First-principles data

Ti3Mo3Al2C4 (space group P3m1, #156) was studied in GGA-PBEsol, where its volume equals 12.1 Å³ per atom.

Within PET-MAD-S 1.6 (machine-learned potential), ordered W0.75Mo0.25 (space group R-3m, #166) ((11-20) in-plane biaxial strain of +1.2%) is found to have an E(ε) − E(0) of 5.775 meV/atom and an average in-plane stress (σxx + σyy)/2 (tensile > 0) of 4.737 GPa.

ordered MoSe1.5Te0.5 (space group Imm2, #44) ((010) in-plane biaxial strain of +1.5%) was studied in rev-vdW-DF2, where its calculated lowest direct bandgap equals 0.814 eV. In the lab, MoSe1.5Te0.5 (alloy, P63/mmc) shows an optical gap of 1.42 eV (1 layer, photoluminescence peak).

Within HSE06@PBE, B6N5Sb (space group R32, #155) is found to have a calculated lowest direct bandgap of 1.593 eV.